First-principles data

| Formula | Space group | System | Theory | Remark | Result | experimental value |
|---|---|---|---|---|---|---|
| trigonal HgCdSTe | P3m1 | (11-20) surface, 4.4 Å thick film | WC | doubtful: it includes the strain energy of another functional's geometry | surface energy per unit area 0.24 J/m^2 | - |
| tetragonal Y2BiO2 | I4/mmm | (1 0 0) surface, 9.7 Å thick film | rev-vdW-DF2 | - | work function Φ 3.24 eV | - |
| monoclinic Cd2Zn4S3Se3 | Cm | - | MACE-MPA-0 (machine-learned potential) | - | bulk modulus 54 GPa | - |
| monoclinic CoPdGeSi | P21 | (0 0 1) surface, 4.7 Å thick film | GGA-PBE | - | DOS within ~0.2 eV of EF 0.791 states/eV per atom | - |
| orthorhombic PbI2 | Cmce | two-dimensional crystal, N = 2 layers | rev-vdW-DF2 | - | effective mass of electrons 0.25 mₑ | - |
| tetragonal GaAlWO6 | P-421m | (1 0 0) surface, 4.6 Å thick film | PBE0@PBE | - | calculated smallest direct gap 5.105 eV | - |
| tetragonal Ba2TiZrO6 | P4/mmm | - | r2SCAN meta-GGA | doubtful | hole effective mass mh* harmonically averaged over directions 1.290 mₑ | - |
| Ge2Sb4SeSTe6 | - | two-dimensional crystal | GGA-PBEsol | - | enthalpy of mixing from the two-dimensional end members GeSb2SeTe3 and GeSb2STe3 of the same structure type 1.054 meV per atom | - |
| Ta2O5 | Cmmm | P substituting for O (site 1 of 3), 10% P | HSE03 | doubtful | net spin magnetic moment per cell 0.111 μ_B; maximum atom-resolved spin moment 0.032 μ_B | - |
| tetragonal ordered Mg0.5Zn0.5F2 | P-421m | (1 0 0) surface, 9.5 Å thick film | PBEsol+U | doubtful: it includes the strain energy of another functional's geometry | surface energy per unit area 0.67 J/m^2 | - |
| YTiCdSi2 | P3m1 | - | GGA-PBEsol | - | DOS within ~0.4 eV of EF 0.532 states/eV per atom; E_mix (ref. YTi2Si2 and YCd2Si2, both P-3m1) -41.15 meV per atom | - |
| rhombohedral ordered PbS0.5Se0.5 | R-3m | (11-20) surface, 4.3 Å thick film | LAK | - | calculated smallest direct gap 2.136 eV | bulk PbS0.5Se0.5 (alloy, Fm-3m): band gap 0.33 eV (300 K) |
| trigonal Mo2SSe2Te | P3m1 | neutral V_Mo center (next to 3 Se and 3 Te), in-plane strain: +1.6% biaxial, plane: (0001), cell size: 24 atoms, μi = μi(pure element) | DFT-LDA | doubtful: it includes the strain energy of another functional's geometry | formation energy E_f 3.80 eV | - |
| orthorhombic GaAl2P3 | Imm2 | Si_P center (next to 2 Al and 2 Ga), on 1 of 15 sublattice sites | GGA-PBEsol | - | length of lattice vector a 3.871 Å; b-axis length 11.58 Å; c-axis lattice parameter 5.491 Å; mean dopant-site bond length (CN = 4) 2.400 Å; atomic volume change ΔΩ/Ω0 0.745 % | - |
| orthorhombic ordered InSe0.5S0.5 | Pmn21 | (1 0 0) surface, 8.1 Å thick film | GGA-PBEsol | - | nearest-neighbor distance averaged over all atoms 2.596 Å; vertical distance between the film's topmost and bottommost nuclei 8.510 Å; minimum distance between any two atoms 2.518 Å | - |
| zinc-blende AlAs | F-43m | (110) surface, 4.1 Å film | GGA-PBE | - | calculated smallest direct gap 2.118 eV | bulk AlAs (cubic, F-43m): smallest direct gap 2.95 eV |
| vacancy-ordered double perovskite Cs2SnI6 | - | (1 1 1) surface, 13.9 Å thick film | GGA-PBE | - | electron affinity 5.25 eV | - |
| GeSb2Se4 | R3m | sheet, 1 layer | HSE06 hybrid DFT | doubtful | ionisation energy 4.98 eV | - |
| hexagonal Ta5NbN6 | P-6 | neutral V_N center, periodic cell with 36 atoms | LAK | - | DOS within ~0.4 eV of EF 0.159 states/eV per atom | - |
| Ru2P | Fm-3m | (111) surface, 15.8 Å film | GGA-PBEsol | - | work function Φ 4.75 eV | - |
| orthorhombic ordered Hf0.25Zr0.75O2 | Pmm2 | N_O center (site 6 of 6), on 1 of 16 sublattice sites | DFT-LDA | - | length of lattice vector a 3.595 Å; b-axis length 7.119 Å; c-axis lattice parameter 5.068 Å; mean dopant-site bond length (CN = 10) 2.422 Å; atomic volume change ΔΩ/Ω0 0.607 % | - |
| GeSiCSn | P63mc | Ga substituting for Ge, 1 in 8 | vdW-DF-cx | - | DOS within ~0.4 eV of EF 0.096 states/eV per atom | - |
| Ti3Pb | - | film with its surfaces parallel to the (0001) planes, approximately 10 Å thick, with Sn on the outermost Pb sites | r2SCAN meta-GGA | - | net spin moment 0.31 μ_B/atom | - |
| monoclinic ordered W0.5Mo0.5Te2 | Cm | two-dimensional crystal, N = 4 layers | HSE06@PBE | - | calculated smallest direct gap 1.363 eV | - |